Computed values

| Formula | Space group | Case | Method | Remark | Result | measured |
|---|---|---|---|---|---|---|
| B1 CdTe | - | - | PBEsol | - | volume 27 Å³/atom | CdTe (F-43m): volume 34.01 Å³/atom (diffraction) |
| Ni6PtFe | No. 25 | -0.5% equibiaxial strain in (001) | PBE | - | density of states within about 0.2 eV of the Fermi level 1.301 states/eV per atom; spin polarisation near the Fermi level -72.25 %; largest spin moment on one atom 2.927 μB; energy relative to the unstrained cell 0.579 meV/atom; mean in-plane stress, positive in tension -1.585 GPa | - |
| AuCoCu2P2 | No. 31 | - | r²SCAN+rVV10 | - | density of states within about 0.4 eV of the Fermi level 0.473 states/eV per atom | - |
| Sc2GaN3 | P-3m1 | on the lattice of Sc2InN3 | GW (G₀W₀@LDA) | - | calculated smallest direct gap 3.069 eV | - |
| alpha-Ti | P63/mmc | +2.25% uniaxial strain along [0001] | r2SCAN | - | lowest optical phonon at the zone centre (negative if imaginary) 143.3 cm⁻¹ | - |
| AlB2N3 | No. 155 | 0.5 GPa | rVV10 | - | hole mass (harmonic mean over directions) 0.947 m_e | - |
| ZrAl2PbO6 | No. 155 | - | PBEsol | - | hole mass (harmonic mean over directions) 1.229 m_e | - |
| InLiPCl | No. 160 | - | PBE+D3(BJ) | doubtful | hole mass (harmonic mean over directions) 0.319 m_e | - |
| PdPtGe | No. 119 | in the unit cell of PtNiGe | PBEsol | - | calculated band gap 0.0 eV | - |
| AlGaSc2O6 | No. 187 | -1% equibiaxial strain in (0001) | LDA | - | strain normal to the (0001) plane 0.978 % | - |
| hexagonal diamond Si | P63/mmc | - | LDA | - | volume 20 Å³/atom | Si (Fd-3m): volume 20.02 Å³/atom (diffraction) |
| Ni2In-type BaH2 | - | - | PBE | - | energy of formation -0.5 eV/atom | BaH2 (α, PbCl2 type, Pnma): formation enthalpy -172 kJ/mol (298 K) |
| Mg3Zn5O8 | P3m1 | +4.5% shear strain between [11-20] and [0001] | PBEsol | - | hole mass (harmonic mean over directions) 0.906 m_e; energy relative to the unstrained cell 3.034 meV/atom; shear stress 1.833 GPa | - |
| HfHg2 | Fd-3m | - | PET-OMat-S (machine-learned potential) | without LO-TO splitting | top optical phonon 207 cm-1 | - |
| ordered Ga0.5Al0.5Sb | No. 8 | - | rSCAN | - | hole mass (harmonic mean over directions) 0.117 m_e | - |
| AgYLiP2 | No. 47 | - | PBEsol+SOC | - | density of states within about 0.2 eV of the Fermi level 0.378 states/eV per atom | - |
| chalcopyrite ZnGeAs2 | - | - | LDA | doubtful: the gap is so narrow that the bands may be crossed or inverted | calculated smallest direct gap 0.120 eV | band gap 1.15 eV |
| AlRuTi2 | No. 123 | - | PET-OMat-S (machine-learned potential) | without LO-TO splitting | top optical phonon 310 cm-1 | - |
| TiZrHf2O8 | No. 6 | -1.6% equibiaxial strain in (001) | GLLB-SC | - | calculated smallest direct gap 5.126 eV | - |
| CoCl2 | No. 12 | in the unit cell of MnCl2 | LDA+U | - | largest spin moment on one atom 2.674 μB | unstrained CoCl2 (rhombohedral, R-3m): ordered moment 3.1 μB (for Co, neutron diffraction) |
| SrFe3V4O12 | C2/m | - | PBE+U | - | largest spin moment on one atom 3.720 μB | - |
| HfTi3CN | Amm2 | - | PBEsol | - | volume 13 Å³/atom | - |
| NiNa2O2 | No. 71 | - | MACE-MPA-0 (machine-learned potential) | - | volume 13 Å³/atom | NiNa2O2 (Cmc21): volume 11.84 Å³/atom (diffraction) |
| InBGe | No. 194 | - | PBE | doubtful | density of states within about 0.2 eV of the Fermi level 0.214 states/eV per atom | - |
| CuInH2O2 | No. 5 | - | PBEsol | - | volume 11 Å³/atom | - |
| CoFe2Mn | No. 156 | - | SCAN | - | net moment 2.5 μB/atom | - |
| Fe7Ru | P-6m2 | at 4 GPa | PBEsol | - | volume 10 Å³/atom | - |
| InSe | - | sheet | r2SCAN | - | calculated smallest direct gap 2.028 eV | - |
| MoN | No. 186 | - | PBEsol | - | lattice constant a 2.935 Å; lattice constant c 6.196 Å; density 7.903 g/cm³; mean distance to the nearest neighbour 1.969 Å | MoN (hexagonal): density 9.18 g/cm³ (theoretical density) |
| TiHf2GeO8 | No. 10 | in the unit cell of Hf2SnGeO8 | r2SCAN | - | calculated band gap 2.4 eV | - |
| famatinite-type Cu3AsSe4 | - | under uniaxial strain of +1.5% in the [100] direction | r2SCAN | - | volume 21 Å³/atom | - |
| Ag3Hg | No. 221 | - | LDA | without LO-TO splitting | top optical phonon 162 cm-1 | - |